Q: What does LDA give for tetragonal copper monoselenide (CuSe) [P4₂/mmc]?
A: The atomic volume is 20.1 Å^3/atom.
Experiment gives CuSe (P63/mmc) a volume of 19.31 Å³/atom (diffraction).

Task: estimate the RPBE result for MnRuO3 [R3c] (+2% biaxial strain in the (0001) plane) (remark: doubtful).
Answer: magnetization M 0.60 μ_B/atom

Q: What does PBEsol give for a two-dimensional structure of tantalum tungsten sulfide (TaWS₄) (-1.5% uniaxial strain in its plane, at right angles to a shortest lattice vector)?
A: The lowest Γ-point phonon frequency excluding acoustic modes (imaginary reported as negative) is 112.4 1/cm.

Task: estimate the PET-MAD-S 1.6+D3(BJ) (machine-learned potential) result for rhombohedral IGZO (InGaZnO₄) [R3m] (+2.4% uniaxial strain along [11-20], other dimensions held).
Answer: strain energy 5.181 meV atom⁻¹ and axial stress under uniaxial loading (tensile positive) 5.908 GPa

Task: estimate the GFN1-xTB (tight binding) result for orthorhombic AlGa₃P₂As₂ [Amm2] (-1.2% uniaxial strain along [010]).
Answer: strain energy 0.916 meV atom⁻¹ and axial stress under uniaxial loading (tensile positive) -1.125 GPa

Task: estimate the r2SCAN result for HfRe2 [P63/mmc] (+0.75% biaxial strain in the (0001) plane).
Answer: average DOS within approximately ±0.4 eV of the Fermi level 0.791 states/eV per atom, strain energy 2.604 meV atom⁻¹ and direction-averaged in-plane stress σ_ip (positive for tension) 3.298 GPa

Q: What does PET-MAD-S 1.6 (machine-learned potential) give for a two-dimensional structure of tin zinc telluride (SnZnTe₂) (-1.5% biaxial strain in its plane)?
A: The lowest Γ-point phonon frequency excluding acoustic modes (imaginary reported as negative) is 27.19 1/cm.

Q: What does PBE give for tetragonal barium niobium tin oxide (Ba₂NbSnO₆) [P4/mmm] (remark: doubtful: the k-mesh, or the interpolation on it, may be too coarse)?
A: The average DOS within approximately ±0.2 eV of the Fermi level is 0.249 states/eV per atom.